| compound | symmetry | case | functional | remark | result | expt. |
|---|---|---|---|---|---|---|
| ordered MgGe0.5Si0.5N2 | Pmn21 | - | PBEsol+D3(BJ) | - | conduction-band effective mass 0.29 mₑ | - |
| Li5Tl2 | R-3m | neutral v_Li (site 1 of 3), 28-atom supercell, Li-rich conditions | r2SCAN+D3(BJ) | doubtful: it includes the strain energy of another functional's geometry | formation energy E_f 0.9 eV | - |
| Al3Pt12Ta | P4/mmm | - | MS1 | - | electronic density of states near the Fermi level (within about 0.4 eV) 0.420 states/eV per atom | - |
| Au5Ba4Ge3 | Cm | neutral v_Au (next to 3 Ge), 36-atom cell, chemical potentials of the pure elements | PET-OMat-S (machine-learned potential) | - | formation energy E_f 1.4 eV | - |
| Au2Ba8P | C2/m | (010) facet, 9.9-Å-thick slab | r2SCAN meta-GGA | - | average nearest-neighbor distance ⟨d_NN⟩ 3.202 Å; distance between the top and bottom atomic planes of the slab 9.267 Å; shortest interatomic contact 3.069 Å | - |
| As4BGa2In | R3m | - | AM05 | - | electronic density of states near the Fermi level (within about 0.4 eV) 0.039 states/eV per atom | - |
| AlCr8HfTa2 | P3m1 | neutral v_Ta (next to 3 Al, 12 Cr and 1 Ta), 36-atom cell, chemical potentials of the pure elements | PET-OMat-S (machine-learned potential) | - | formation energy E_f 4.7 eV | - |
| P2RuSc6 | P31m | neutral H_i, 27-atom supercell | r2SCAN meta-GGA | - | maximum atomic displacement in the host lattice 0.426 Å | - |
| 1T-S2Ti | - | Mo_Ti, 1 out of 9 | r2SCAN+rVV10 | - | total magnetization of the cell 2.022 μ_B; largest single-site spin moment (m_max) 1.226 μ_B | - |
| Ga2Al3As2Sb3 | R3m | - | r2SCAN meta-GGA | - | average volume per atom 27 Å³/atom | - |
| HfZr4Ti2N7 | R3m | - | r2SCAN meta-GGA | - | a-axis lattice constant 3.175 Å; c 54.26 Å | - |
| delafossite AgAlO2 | R-3m | Ta_Ag, 1 out of 7 | MS0 | - | total magnetization of the cell 1.999 μ_B | - |
| Hf4NiAl | P4/mcc | neutral Hf vacancy, 24-atom cell | r2SCAN meta-GGA | - | average outward movement of the atoms coordinating the defect site -0.083 Å; maximum atomic displacement in the host lattice 1.052 Å | - |
| GeMoSi | P4/mmm | - | GGA-PBEsol | - | lowest zone-centre optic mode frequency (negative when imaginary) 157.7 1/cm | - |
| ZrNb2Al | P4/mmm | Sn substituting for Al, 1 in 8 | HSE06 hybrid DFT | - | energy of substitution -0.2 eV | - |
| CuMgP | F-43m | - | DD-r2SCANH | - | theoretical largest gap near E_F 1.543 eV; theoretical E_LUMO − E_HOMO 1.543 eV | - |
| Rb2Se5V | C2 | (001) facet, 14.8-Å-thick slab | r2SCAN meta-GGA | not the ground state | E_vac − E_CBM 4.1 eV | - |
| AsSc2 | P4/nmm | (001) facet, 22.3-Å-thick slab | HSE06 hybrid DFT | - | electronic density of states near the Fermi level (within about 0.2 eV) 0.701 states/eV per atom | - |
| Mn3Si | Fm-3m | - | GGA-PBEsol | doubtful | electronic density of states near the Fermi level (within about 0.4 eV) 0.962 states/eV per atom; spin polarization near the Fermi level 66.29 %; largest single-site spin moment (m_max) 2.256 μ_B | ordered moment = 1.72 μB (single crystal, for Mn, single-crystal neutron diffraction) |
| CCr2La2Si2 | I4/mmm | neutral v_La, 35-atom supercell | HSE06 hybrid DFT | - | electronic density of states near the Fermi level (within about 0.4 eV) 0.326 states/eV per atom | - |
| CuSTl | P4/nmm | - | rVV10 | - | theoretical E_LUMO − E_HOMO 0.136 eV | - |
| ordered In0.75Al0.25As | R-3m | neutral Al_As (next to 6 In), 32-atom supercell | HSE06 hybrid DFT | - | electronic density of states near the Fermi level (within about 0.4 eV) 0.339 states/eV per atom | - |
| La7Rh3 | P63mc | Ba_La (site 2 of 3), 1 out of 28 | r2SCAN meta-GGA | - | a-axis lattice constant 10.14 Å; c 6.649 Å; average distance from the dopant site to its 2 nearest neighbors 3.122 Å; volume change per atom 1.267 % | - |
| Al2Pd8Sb | C2/m | - | GGA-PBEsol | - | average volume per atom 15 Å³/atom | - |